DFT results

Task: estimate the DFT (r2SCAN) result for rhombohedral Al4C3 in R-3m, No. 166 (under uniaxial strain of -0.5% in the [1-100] direction).
Answer: V/N 11.4 Å3/atom
In experiments on unstrained Al4C3 (R-3m), the volume is 11.42 Å³/atom (diffraction).

Task: estimate the DFT (LDA) result for MgScCu2 in P63/mmc, No. 194.
Answer: V/N 15.6 Å3/atom

Q: What does DFT (PBEsol) give for RuPdP in F-43m, No. 216?
A: The V/N is 14.1 Å3/atom.

Task: estimate the DFT (r2SCAN) result for half-Heusler ZrPdSn (remark: doubtful: two programs disagree under PBEsol).
Answer: V/N 21.5 Å3/atom
As measured, it has a volume of 21.05 Å³/atom (diffraction).

Task: estimate the DFT (LDA) result for KPbIrH6 in P3m1, No. 156.
Answer: V/N 11.9 Å3/atom

Q: What does hybrid DFT (HSE06) give for BaCa3Ir2Ag2N2 in Fmmm?
A: The V/N is 21.1 Å3/atom.

Q: What does HISS give for Hf2NbAg in P4/mmm, No. 123 (remark: doubtful: it relaxed to a cell whose proportions differ from the given one's by over 8%)?
A: The V/N is 20.3 Å3/atom.

Task: estimate the DFT (PBEsol) result for La7Zn in Fm-3m, No. 225.
Answer: V/N 30.9 Å3/atom